DFT results

[r2SCAN+D4] As1 I3 (P-1): lattice energy = 81.9 kJ/mol
[DFT-PBE] D022 TiAl₃: density = 3.36 g/cm³, energy above competing phases = 6 meV/atom, cohesive energy = 4.29 eV/atom, states at Fermi level = 0.43 per eV per atom [experiment: density = 3.4 g/cm³]
[DFT-r2SCAN] rubidium titanium molybdenum oxide RbTiMo₂O₈ (P-3m1): density = 3.57 g/cm³, energy above competing phases = 49 meV/atom, cohesive energy = 5.72 eV/atom
[DFT-r2SCAN] inverse Heusler Fe₂NiAl: net magnetic moment = 1.3 μB per atom [experiment: saturation moment per atom = 1.115 μB (inverse Heusler, Hg2CuTi type, SQUID magnetometry)]
[DFT-PBE] Cl6 Rb2 Sb1 (P4/mmm): net magnetic moment = 0.0 μB per atom
[r2SCAN+rVV10] Ca1 Cs1 Sb1 Se4 (P2₁): density = 4.35 g/cm³, energy above competing phases = 51 meV/atom, cohesive energy = 3.48 eV/atom
[DFT-PBEsol] As2 Si1 Ti5 (I4/mcm): volume = 15 Å³ per atom
[DFT-r2SCAN] ZnBe2N2 (P-3m1): volume = 8 Å³ per atom